Computed values

In experiments on ScAlO3 (perovskite, Pnma), the longitudinal speed of sound is 10.08 km/s (isotropic aggregate value) and the transverse speed of sound is 5.72 km/s (isotropic aggregate value). SevenNet-l3i5+D3(BJ) (machine-learned potential) gives ScAlO3 in R3c a C44 of 100.7 GPa, a max. Γ phonon freq. (computed cell) of 703.0 cm^-1, a ν (Hill average) of 0.282, a polycrystalline longitudinal sound velocity of 8.965 km/s, a transverse wave speed c_T in a polycrystalline solid of 4.940 km/s and a θ_D from the mean sound velocity of 765.1 K.
PBE gives Ge_Al in AlGaMgO4 in R3m (1/4 substitution) a substitutional energy of 4.20 eV.
LDA gives a (001) film of Ti3O5 (about 10 Å thick) a DOS within ~0.2 eV of E_F of 0.480 states/eV per atom and a maximum local spin moment of 0.000 μB.
PBE gives B2NAs in Cm a DOS within ~0.2 eV of E_F of 0.203 states/eV per atom and a ⟨v_F⟩ of 4.962 10⁵ m/s.
PBEsol gives Ge substituting for In (site 2 of 2) in In2AlSb3 in P3m1 (12.5% Ge) a theoretical E_gap (HOMO-LUMO) of 0.000 eV.
LDA predicts that O_F in H4NF in P63mc (25% O-doped) has a lattice parameter a of 4.295 Å, a c-axis length of 7.036 Å, a ⟨d_NN⟩ (dopant site, 4-fold coordination) of 1.512 Å and a volumetric strain based on volume per atom of -2.159 %.
Experiment gives bulk SrS (Fm-3m) a band gap of 4.1 eV. HSE06 gives the rock-salt SrS (001) surface (12.1 Å thick film) a theoretical energy band gap of 3.55 eV.
HSE06 predicts that ordered In1.5Ga0.5SbN in Pm has a theoretical energy band gap of 0.00 eV.
PBE predicts that a neutral Cu-on-Y antisite in YCu in Pm-3m (32-atom cell, Y-rich) (remark: doubtful: it includes the strain energy of another functional's geometry) has an E_f of 1.86 eV.
HSE06@PBE gives the Zn2AsI (11-20) surface in P3m1 (8.3 Å thick film) an EA of 3.24 eV.
MACE-MPA-0 (machine-learned potential) predicts that Na5InSe4 in P21/m has a formation enthalpy of -1.00 eV/atom.
PBEsol predicts that a neutral In vacancy in ScInO3 in R-3 (40-atom cell) has a total spin moment m_s of the cell of 3 μB and a maximum local spin moment of 0.458 μB.
Experimentally, BiTeI (trigonal layered ambient-pressure phase, P3m1) has a band gap of 0.38 eV. r2SCAN+D3(BJ) gives a sheet of BiTeI in P3m1 (2 layers) a theoretical energy band gap of 1.44 eV.
PBE gives the 4H-ZnS (11-20) surface in P63mc (5.8 Å thick film) an average nearest-neighbour interatomic distance of 2.294 Å, an extent of the slab's atomic coordinates along the surface normal of 4.111 Å and a shortest interatomic distance of 2.263 Å.
EAM (force field) predicts that Co3Ag in I4/mmm has a bulk modulus K of 160 GPa.
As measured, GaN (phase not stated) has a band gap of 3.4 eV (direct, approximate). HSE06 predicts that B1 GaN has a theoretical energy band gap of 1.61 eV.
PBEsol gives ordered Ga0.8Al0.2As in Cm an electron band mass of 0.06 mₑ.
RPBE gives the (11-20) surface of HfGa in P-6m2 (7.8 Å film) an E_vac − E_F of 3.08 eV.
PBEsol gives the ordered Hf0.5Ti0.5GeSi (110) surface in F222 (8.6 Å thick film) an E_vac − E_F of 4.16 eV.
When bulk Si (Fd-3m) is measured, the smallest direct gap is 3.3 eV (approximate direct optical transition threshold). PBE predicts that the Si (001) surface (12.2 Å film with H-terminated surfaces) has a theoretical direct gap E_g,dir of 1.122 eV.
PBE gives the InSbTe3 (010) surface in Cc (16.3 Å thick film) an EA of 4.59 eV.
PET-MAD-S 1.6 (machine-learned potential) predicts that Ge2BiSbTe5 in Cm has an average volume per atom of 32.8 Å³ per atom.
r²SCAN gives neutral Co_Ge (next to 6 Co and 4 Ni) in ordered CoNiSi0.5Ge0.5 in Pm (24-atom host supercell, chemical potentials taken from the elemental phases) (remark: doubtful: it includes the strain energy of another functional's geometry) an E_f of 0.84 eV.
PBE predicts that a vanadium-on-molybdenum substitution in MoP2 in P63/mmc (1/8 substitution) has a lattice parameter a of 3.347 Å, a c-axis length of 10.14 Å, a ⟨d_NN⟩ (dopant site, 6-fold coordination) of 2.370 Å and a volumetric strain based on volume per atom of -1.062 %.
r2SCAN+D3(BJ) gives neutral V_Te (site 2 of 3) in ordered Sb2Se0.5Te2.5 in P-1 (30-atom host supercell, chemical potentials taken from the elemental phases) (remark: doubtful: it includes the strain energy of another functional's geometry) an E_f of 1.37 eV.
Experimentally, CoSn2 (I4/mcm) has a volume of 18.42 Å³/atom (diffraction). PBE gives CoSn2 in I4/mcm an average volume per atom of 18.6 Å³ per atom.
SevenNet-0 (machine-learned potential) gives rock-salt BaO in Fm-3m an average volume per atom of 22.0 Å³ per atom.
PBE gives neutral F_i in ZnAl2S4 in Fd-3m (simulation box of 28 atoms) a greatest distance moved by any host atom of 0.118 Å.
MACE-MPA-0 (machine-learned potential) gives Mg2Zn in C2/m a formation enthalpy of -0.04 eV/atom.
PBE+D3(BJ) predicts that a neutral Se vacancy (3-fold site) in Sb2SeTe2 in P1 (30-atom cell, from the pure elements) (remark: doubtful: it includes the strain energy of another functional's geometry) has an E_f of 1.77 eV.
PW91 predicts that the BaPb (010) surface in Cmcm (19.4 Å thick film) has a DOS within ~0.2 eV of E_F of 0.395 states/eV per atom.
revPBE gives the AlVC2 (11-20) surface in P63mc (6.6 Å thick film) an EA of 3.71 eV.